Simulation summary

Crystal  Space group  System  Functional  Remark  Atomic volume [Å³/atom]  measured
Hf2CrMn  Fm-3m, #225  -  PBEsol  -  15.9  -
Sc4H11F  Cm, #8  -  PET-MAD-S 1.6 (machine-learned potential)  -  7.9  -
Ta3Cu5  P4/mmm, #123  +1.6% biaxial strain in the (001) plane  r²SCAN  -  14.1  -
CsTaCl6  F-43m, #216  -  MS-B86bl  -  44.0  -
Sc2CrCo9  P4/mmm, #123  -  PBEsol  doubtful  11.5  -
HfTi2SnS8  P3m1, #156  at 3 GPa  MACE-MPA-0+D3(BJ) (machine-learned potential)  -  19.3  -
HfZrV6Ge4  Amm2  +2.4% biaxial strain in the (001) plane  r²SCAN  -  15.9  -
SnGe4S3Te2  R3m  +2.4% biaxial strain in the (0001) plane  PET-OMAD-S (machine-learned potential)  -  23.2  -
Ti2IrPtNi2Zn2  P-4m2, #115  -  HSE06  -  13.6  -
DyNiAl2  Cmcm, #63  -  MACE-MPA-0 (machine-learned potential)  -  17.8  -
BaK2GeSSe3  P1, #1  -  r²SCAN  -  30.2  -
ordered Be2MgSe0.5Te2.5  Cm, #8  at 2 GPa  PBEsol  -  23.7  -
Sc5Hf3O8  R-3m, #166  -  SevenNet-l3i5 (machine-learned potential)  -  11.5  -
AlAsSSe3  P1  -0.8% uniaxial strain along [010]  OFR2  -  25.7  -
Cs2AgAuSe2  P-6m2, #187  -  vdW-DF3-opt1  -  31.1  -
α-Hg2MoO4  -  -  PET-OMat-S+D3(BJ) (machine-learned potential)  -  16.6  -
Cu2ZnSiTe3S  Pc  -  r²SCAN  -  24.2  -
post-perovskite Fe2O3  Cmcm, #63  +1.2% biaxial strain in the (010) plane  rigid-ion Morse (force field)  -  9.1  unstrained Fe2O3 (R-3c): volume 10.09 Å³/atom (diffraction)
ordered HgS0.6Se0.4  Cm, #8  +2.4% uniaxial strain along [010]  PET-OMAD-S (machine-learned potential)  -  26.8  -
Sc5FePd4  P4/mmm, #123  -  SevenNet-l3i5 (machine-learned potential)  -  17.6  -
WTeO6  P2/m, #10  -  PET-OMat-S (machine-learned potential)  -  15.3  -
Au3Cu4Si  P4/mmm  at 3 GPa  PET-OMat-S (machine-learned potential)  -  14.1  -
Cd3Dy  I4/mmm  +1.2% uniaxial strain along [110]  SevenNet-l3i5 (machine-learned potential)  doubtful  23.3  -
AuGe4  Ccce, #68  -  r²SCAN  -  19.1  -